[PET-MAD-S 1.6 (machine-learned potential)] Ta₂W₃C₂N₃ (Amm2, no. 38), -3% biaxial strain in the (010) plane: energy relative to the unstrained structure = 43.37 meV per atom, average in-plane stress (σxx + σyy)/2 (tensile > 0) = -22.84 GPa
[HSE06] D019 Fe3Ge (P63/mmc): total magnetic moment per atom = 2.21 μ_B/atom; vs observed: net moment = 1.64 μB/atom (give or take 0.09, at 5 K, by vibrating-sample magnetometry, on a polycrystal)